Simulation summary

HSE06+D3(BJ) predicts that orthorhombic silicon diselenide has a computed widest gap near the Fermi level of 2.456 eV and a computed gap between filled and empty levels of 2.456 eV. In the lab, SiSe2 (phase not stated) shows a band gap of 2.4 eV.
HSE06 predicts that S4SiSr2 (P2_1/m) has a computed widest gap near the Fermi level of 3.952 eV and a computed gap between filled and empty levels of 3.952 eV. As measured, it has an optical gap of 4.35 eV (roughly, the onset of absorption, at an unstated temperature, by diffuse reflectance, on a powder).